First-principles data

At the r²SCAN+rVV10 level, wurtzite-type Ga0.75Sc0.25N with indium substituted on 4.17% of the cation sites (σ = 0, monodomain, single SQS configuration, Ga34Sc12In2N48) shows a frozen-ion piezoelectric constant e33 of -0.87 C/m2, an internal-strain term of e33 of 2.40 C/m2 and an unrelaxed-ion elastic constant C33 of 377 GPa.
According to rev-vdW-DF2, a 5-layer stack of BN in Ab Ca Bc Ca Ac stacking (site letters run upward through the stack, cations lowercase and anions uppercase) (remark: not checked against measurements) has a perpendicular separation of neighbouring atomic planes across the gap between layers 1 and 2 from the bottom of 3.272 Å, a perpendicular separation of neighbouring atomic planes across the gap between layers 2 and 3 from the bottom of 3.258 Å, a perpendicular separation of neighbouring atomic planes across the gap between layers 3 and 4 from the bottom of 3.259 Å and a perpendicular separation of neighbouring atomic planes across the gap between layers 4 and 5 from the bottom of 3.289 Å.
At the HSE06 on r²SCAN geometries level, a Ga atom (bonded to 4 O; 3.34 Å from the defect) at an O vacancy holding two H (charge 0; as two H on metals; the missing O was bonded to 2 In and 1 Zn; nearest metals In at 2.0 Å, In at 2.4 Å, Zn at 3.2 Å, Ga at 3.3 Å and Ga at 3.6 Å) in InGaZnO4 with an amorphous structure (remark: such values missed their lab check; a learned potential made the glass) shows a ⁷¹Ga quadrupole coupling constant (C_Q) of 24.5 MHz.
At the harmonic transition-state theory on rev-vdW-DF2 level, CH2CHCH2O* + O* → CH2CHCHO* + OH* on Ru(0001) (remark: this method missed its lab check on barriers) shows a log10(kf/s⁻¹) at 200 °C, per site at unit coverages of -2.3, a log10(kf/s⁻¹) at 300 °C, per site at unit coverages of 0.5, a log10(kf/s⁻¹) at 400 °C, per site at unit coverages of 2.5 and a log10 of the reverse rate constant in s⁻¹ at 300 °C, per site at unit coverages of 1.8.
At the DFT-r2SCAN level, an O atom (bonded to 1 In, 1 Ga and 1 Zn; 2.99 Å from the defect) at an O vacancy (charge 0; the missing O was bonded to 1 In, 1 Ga and 2 Zn; nearest metals Ga at 1.5 Å, Zn at 1.5 Å, Zn at 2.3 Å, In at 2.7 Å and Ga at 3.4 Å) in In-Ga-Zn oxide (amorphous, 1:3:2 metal atomic ratio) (remark: such values missed their lab check; a learned potential made the glass) shows a ¹⁷O C_Q of 6.12 MHz and an asymmetry parameter of the nuclear quadrupole interaction of 0.18.
At the r²SCAN+rVV10//rev-vdW-DF2 level, IrSi(100) [Pnma, No. 62] (outer planes as cut: Ir2/Si/Si/Ir2 at depths of 0.0/1.0/1.8/2.8 Å, axes: 5.6 × 3.3 × 6.3 Å) (remark: not checked against measurements) shows a workfunction of 5.06 eV. When IrSi (Pnma) is measured, the work function is 5.08 eV (photoemission in UHV).
At the RPBE ΔSCF on r²SCAN+rVV10 geometries level, an F atom (bonded to C; one of 5 alike) of intact adsorbed hexafluoroacetylacetone (enol) on clean W(110) (coverage 0.88 × 10¹⁴ cm⁻²) (remark: not checked against measurements) shows a core-level F 1s binding-energy shift (relative to F bonded to C in gaseous Hhfac, 1.34 Å from its heavy neighbour, after adding the adsorbate-free surface's work function) of -2.15 eV.
At the r²SCAN+rVV10 level, the reaction O-Zr(NMe2)3* + NH3 → O-Zr(NH2)(NMe2)2* + HNMe2 (co-reactant's ligand exchange; following O-H* + Zr(NMe2)4 → O-Zr(NMe2)3* + HNMe2; the grafted Zr is bonded to one O and one OH of the surface) on α-cristobalite SiO2(101) with 4.9 single silanols per nm² (1.63 nm² cell) shows a change in activation energy on including ZPE, with the adsorbed state as the initial state of -0.12 eV, a ZPE contribution to the saddle-point energy relative to the separated reactants of 0.00 eV and a change in the pre-reaction adsorption energy on including ZPE of 0.13 eV.
According to DFT-r2SCAN, substitutional Ti on the Al site at the Σ5 (310)[001] symmetric tilt grain boundary in L1₂-ordered Al3Sc (substitutional at the most open Al site, one solute per 1.06 nm²) (remark: not checked against measurements) has a segregation energy relative to a substitutional site in bulk Al3Sc (negative = favorable segregation) of 0.10 eV.
At the DFT-r2SCAN level, O on P's site next to P on In's site in zinc-blende InP [F-43m] (in its lowest form at each charge) shows a relaxation volume in charge state +3 with the Fermi level at the valence band maximum of 3.0 Å3, a relaxation volume at charge +3, Fermi level at the bottom of the conduction band of 44.1 Å3, a strain derivative of the defect formation energy, dE_f/dε, for biaxial tension in the (001) plane, q = +3, EF at the VBM of -12 meV/%, a lowest slope of formation energy vs. tensile strain among defect orientations, uniaxial stress along [110], charge +3, Fermi level at the valence band maximum of -28 meV/% and a formation energy change per unit tensile strain under [110] uniaxial stress, highest value over orientations, q = +3, EF at the valence band maximum of 16 meV/%.
According to harmonic transition-state theory on optB88-vdW//rev-vdW-DF2, MoHCl3(ads) → MoCl3(ads) + H(ads) on the Mo(110) surface (remark: the same calculation in rev-vdW-DF2 missed its lab check on barriers; further bonds break past the saddle) has a log10 of the forward rate constant in s⁻¹ at 200 °C of 6.5, a log10 of the forward rate constant in s⁻¹ at 300 °C of 7.8, a log10 of the forward rate constant in s⁻¹ at 400 °C of 8.7 and a log10 of the reverse rate constant in s⁻¹ at 300 °C, per site at unit coverages of 12.1.
At the DFT-r2SCAN level, an In atom (neighbours O at 2.02, 2.07, 2.18 and 2.42 Å; nearest metal In at 3.15 Å; 2.07 Å from the defect) with the most spin in its sphere at an O vacancy (charge +1; the missing O was bonded to 4 In; nearest metals In at 1.9 Å, In at 2.1 Å, In at 2.3 Å, In at 2.8 Å and Zn at 3.8 Å) in In-Ga-Zn oxide (amorphous, 3:1:1 metal atomic ratio) (remark: a learned potential made the glass; the structure isn't a minimum in HSE06; this form is never the stable one in HSE06) shows an integrated s spin density within the atom's PAW sphere of 0.067 electrons, an atomic p spin population (PAW sphere) of 0.064 electrons and a nd↑ − nd↓ in the atom's PAW sphere of 0.006 electrons.
According to CCSD(T)//ωB97X-D3(BJ), the gas-phase ion-pair formation e⁻ + SeH(OMe) → SeH⁻ + OCH3⁺ (rearranged) + e⁻ (remark: not checked against measurements) has a thermodynamic energy threshold E_thr at 0 K of 7.20 eV.
At the DFT-r2SCAN level, Ta at the Rh Σ3 (112)[1-10] symmetric tilt GB (fcc) (substitutional at the most compressed Rh site, one solute per 0.71 nm²) (remark: this method missed its lab check) shows a segregation energy relative to a substitutional site in bulk Rh (negative = favorable segregation) of 0.12 eV.
At the r²SCAN on r²SCAN+rVV10 geometries level, the reaction Si-N + H2S → Si-SH + H-N of one molecule with one Si-N bond in amorphous-phase Si3N4 (one representative site, d(Si–N) = 1.65 Å, ∠Si–N–Si = 129°, attacked Si bound to 4 N, leaving N to 2 Si) (remark: the same calculation in r2SCAN+rVV10 missed its lab check on reaction energies; a learned potential made the glass; other bonds change too; the attacked bond doesn't fully break) shows an overall reaction energy from the free gas molecule and guest-free glass to the product (negative if downhill) of 2.78 eV.
At the DFT-r2SCAN level, Na_Ta substitutional defect in amorphous Ru37Ta37N26 (arithmetic mean over sites) (remark: not checked against measurements; a learned potential made the glass; only 2 sites gave a value; sites were chosen for an easy hop of the host's atom) shows an impurity–vacancy binding energy with a neighboring V_Ta (positive values mean attraction) of -0.47 eV.